Calculated properties

SnCSi6 (Pmm2) | HSEsol | DOS within ~0.4 eV of E_F 0.076 states/eV per atom | Hill shear modulus 65.17 GPa | polycrystalline Young's modulus (Hill) 160.8 GPa | largest normal-mode wavenumber at the simulation cell's Brillouin-zone center 681.3 cm-1 | formation energy referenced to the Pmmn phases of SnSi3 and CSi3 144.9 meV/atom | Poisson's ratio (Hill) 0.234
orthorhombic AlInS2 (Ima2) | DFT (r2SCAN) | ΔE_f -0.96 eV per atom
tetragonal CdSb2 (I4122) | MACE-MPA-0 (machine-learned potential) | atomic volume 33.7 A^3/atom
anti-ReO3 tricopper nitride, ε_biax = +2.25% in the (001) plane, all other strains zero | HISS | theoretical minimum direct band gap 2.144 eV | energy difference ΔE with respect to the unstrained lattice 12.45 meV/atom | mean in-plane stress (negative in compression) 6.019 GPa; vs experiment: Cu3N (cubic anti-ReO3, Pm-3m): smallest direct gap 1.68 eV (film, 300 K, FTIR transmission and reflection)
Sr2SeTe (R3m) | DFT (r2SCAN) | atomic volume 46.3 A^3/atom
tetragonal Al6RhTi (P4/mmm) | PET-OMAD-S (machine-learned potential) | Hill shear modulus 57.22 GPa | polycrystalline Young's modulus (Hill) 146.8 GPa | second-order elastic constant C11 175.2 GPa | second-order elastic constant C12 74.17 GPa | second-order elastic constant C13 91.81 GPa | second-order elastic constant C33 150.5 GPa
triclinic InLi2SScSe3 (P1) | hybrid DFT (HSE06) | theoretical minimum direct band gap 3.522 eV
tetragonal O4SiSn (I-4), at 5 GPa | DD-RSH-CAM | theoretical minimum direct band gap 7.521 eV
CuBS2 (I-42d) | DFT (r2SCAN) | lattice constant a 4.988 Å | c lattice constant 9.034 Å | theoretical density 4.092 g/cm3 | mean distance to the closest neighbouring atom 2.026 Å | average distance from Cu to its 4 nearest neighbors 2.262 Å; vs experiment: a = 5.044, c = 8.947 Å (powder X-ray diffraction)
cubic Mg2NiPd (Fm-3m) | vdW-DF2 | DOS within ~0.2 eV of E_F 0.520 states/eV per atom | average Fermi velocity 6.017 10⁵ m/s
orthorhombic C4Cs3N4Rb (Fmm2) | DFT (r2SCAN) (remark: doubtful) | hole effective mass m_h* harmonically averaged over directions 2.506 m_0
wurtzite zinc telluride (P63mc), +0.75% axial strain in the [11-20] direction | hybrid DFT (HSE06) | theoretical minimum direct band gap 2.222 eV; vs experiment: ZnTe (P63mc): band gap 2.3 eV (nanostructure, micro-photoluminescence of single nanowires at room temperature)